First-principles data

Formula  Space group  Functional  Formation energy [eV/atom]  expt.
B1 SrO  -  PBEsol  -2.81  formation enthalpy = -592 kJ/mol (298 K, Kubaschewski thermochemical tables)
Ra<sub>5</sub>Hf<sub>12</sub>N<sub>18</sub>  P-31m, trigonal  r2SCAN  -1.57  -